Computed values

- trigonal Sn8Pd3Au5 in P-3m1, #164: PET-OMat-S (machine-learned potential) single-crystal elastic constant C44 28.08 GPa, Hill-averaged Poisson ratio 0.402, longitudinal sound velocity v_l (polycrystalline) 3.086 km s⁻¹, polycrystalline transverse sound velocity 1.248 km s⁻¹, Debye temperature from elastic constants 148.9 K
- Sr3SnTi2O9 in P-3m1: rigid-ion Morse (force field) single-crystal elastic constant C44 85.92 GPa
- trigonal Cd6Se5Te in P3m1, #156: PET-OMat-S (machine-learned potential) single-crystal elastic constant C44 13.18 GPa, Hill-averaged Poisson ratio 0.341, longitudinal sound velocity v_l (polycrystalline) 3.394 km s⁻¹, polycrystalline transverse sound velocity 1.669 km s⁻¹, Debye temperature from elastic constants 177.8 K
- rhombohedral YLiS2 in R-3m, #166: PET-MAD-S 1.6 (machine-learned potential) single-crystal elastic constant C44 22.12 GPa, Hill-averaged Poisson ratio 0.238, longitudinal sound velocity v_l (polycrystalline) 5.348 km s⁻¹, polycrystalline transverse sound velocity 3.135 km s⁻¹, Debye temperature from elastic constants 378.6 K
- trigonal elemental sulfur in P3121, #152: PET-MAD-S 1.6 (machine-learned potential) (remark: doubtful: it relaxed to a cell whose proportions differ from the given one's by over 8%) single-crystal elastic constant C44 4.04 GPa, Hill-averaged Poisson ratio 0.297, longitudinal sound velocity v_l (polycrystalline) 2.962 km s⁻¹, polycrystalline transverse sound velocity 1.592 km s⁻¹, Debye temperature from elastic constants 175.1 K [observed: S (amorphous, glassy): Poisson's ratio 0.379 (273 K); S (α, orthorhombic, Fddd): Debye temperature 250 K (40 K)]
- rhombohedral VGaC2 in R3m, #160: PET-MAD-S 1.6 (machine-learned potential) single-crystal elastic constant C44 50.41 GPa, Hill-averaged Poisson ratio 0.327, longitudinal sound velocity v_l (polycrystalline) 7.142 km s⁻¹, polycrystalline transverse sound velocity 3.622 km s⁻¹, Debye temperature from elastic constants 527.9 K
- ferroelectric lithium metaniobate: vdW-DF single-crystal elastic constant C44 37.57 GPa, Hill-averaged Poisson ratio 0.291, longitudinal sound velocity v_l (polycrystalline) 6.140 km s⁻¹, polycrystalline transverse sound velocity 3.333 km s⁻¹, Debye temperature from elastic constants 493.8 K [observed: C44 60 GPa (single crystal, constant field), Poisson's ratio 0.261 (trigonal, single crystal, 298 K, Hill average of single-crystal constants, adiabatic, ultrasonic pulse), longitudinal speed of sound 7.4 km/s, transverse speed of sound 3.57 km/s, Debye temperature 560 K (calorimetric, approximate; same value from elastic constants)]
- rosiaite-type NiSb2O6 in P-31m: DFT-PBEsol single-crystal elastic constant C44 59.24 GPa, max. atomic spin moment m_s 1.608 μ_B, Hill-averaged Poisson ratio 0.298, longitudinal sound velocity v_l (polycrystalline) 6.065 km s⁻¹, polycrystalline transverse sound velocity 3.251 km s⁻¹, Debye temperature from elastic constants 481.4 K [observed: NiSb2O6 (P42/mnm): ordered moment 1.6 μB (for Ni, 1.5 K, neutron powder diffraction)]
- tetragonal Al2NP in P-4m2, #115: MACE-MPA-0 (machine-learned potential) single-crystal elastic constant C44 79.85 GPa
- tetragonal Zn4GeSiO8 in I-4, #82: rigid-ion Morse (force field) single-crystal elastic constant C44 69.06 GPa, Hill-averaged Poisson ratio 0.363, longitudinal sound velocity v_l (polycrystalline) 6.218 km s⁻¹, polycrystalline transverse sound velocity 2.884 km s⁻¹, Debye temperature from elastic constants 425.9 K
- trigonal Hg2CdSeTe2 in P3m1, #156: PET-MAD-S 1.6 (machine-learned potential) single-crystal elastic constant C44 7.14 GPa, Hill-averaged Poisson ratio 0.380, longitudinal sound velocity v_l (polycrystalline) 2.784 km s⁻¹, polycrystalline transverse sound velocity 1.224 km s⁻¹, Debye temperature from elastic constants 127.7 K
- LuCo4P2 in P42/mnm: SevenNet-l3i5 (machine-learned potential) single-crystal elastic constant C44 88.39 GPa, Hill-averaged Poisson ratio 0.338, longitudinal sound velocity v_l (polycrystalline) 5.620 km s⁻¹, polycrystalline transverse sound velocity 2.779 km s⁻¹, Debye temperature from elastic constants 401.5 K
- Sb2Te3 in R-3m: PBE+D3(BJ) single-crystal elastic constant C44 38.06 GPa, Hill-averaged Poisson ratio 0.239
- rhombohedral In3GaCdZnO8 in R3m, #160: MACE-MPA-0 (machine-learned potential) single-crystal elastic constant C44 44.57 GPa, Hill-averaged Poisson ratio 0.335, longitudinal sound velocity v_l (polycrystalline) 5.539 km s⁻¹, polycrystalline transverse sound velocity 2.761 km s⁻¹, Debye temperature from elastic constants 390.0 K
- rhombohedral diantimony triselenide in R-3m, #166: optB88-vdW single-crystal elastic constant C44 24.76 GPa
- Pb2Zr7O16 in R-3: MACE-MPA-0 (machine-learned potential) single-crystal elastic constant C44 78.53 GPa, Hill-averaged Poisson ratio 0.327, longitudinal sound velocity v_l (polycrystalline) 6.501 km s⁻¹, polycrystalline transverse sound velocity 3.296 km s⁻¹, Debye temperature from elastic constants 463.8 K